PtAs2 [No. 205]
functional: r²SCAN0
bulk modulus K: 172 GPa
lab value: bulk modulus = 224 GPa (cubic pyrite, powder, synchrotron X-ray diffraction in diamond anvil cell)

Cr3Si [No. 223]
functional: PBE0
bulk modulus K: 98 GPa

Si2ON2 [Cmc21]
functional: revPBE
bulk modulus K: 133 GPa

corundum-type Ti2O3 [No. 167]
functional: DFT-LDA
bulk modulus K: 251 GPa
lab value: bulk modulus = 206 GPa (powder, synchrotron X-ray diffraction in a diamond anvil cell)

V [No. 229]
functional: revTPSS
bulk modulus K: 198 GPa
lab value: bulk modulus = 155 GPa (298 K)

RbTi2P3O12 [No. 167]
functional: r²SCAN+rVV10, Reuss's bound, as under hydrostatic pressure
bulk modulus K: 123 GPa
lab value: bulk modulus = 104 GPa (R-3c, single crystal, high-pressure single-crystal XRD)

dolomite CaMgC2O6
functional: HSEsol, Reuss's bound, as under hydrostatic pressure
bulk modulus K: 96 GPa
lab value: bulk modulus = 94.9 GPa (dolomite, single crystal, 298 K, adiabatic)

TbVO4 [I41/amd]
functional: r²SCAN, Reuss's bound at 300 K
bulk modulus K: 136 GPa
lab value: bulk modulus = 122 GPa (zircon, powder, 300 K, high-pressure synchrotron XRD)

jadarite (LiNaHSiB3O8)
functional: vdW-DF3-opt2
bulk modulus K: 59 GPa

alpha-GaAgO2 [No. 166]
functional: AM05
bulk modulus K: 152 GPa
lab value: bulk modulus = 172 GPa (delafossite, powder, high-pressure X-ray diffraction)

MnBaF4 [No. 36]
functional: r²SCAN+U, Reuss's bound at 300 K
bulk modulus K: 52 GPa

Ti2GaN [P63/mmc]
functional: r²SCAN+D3
bulk modulus K: 179 GPa
lab value: bulk modulus = 189 GPa (anvil cell compression)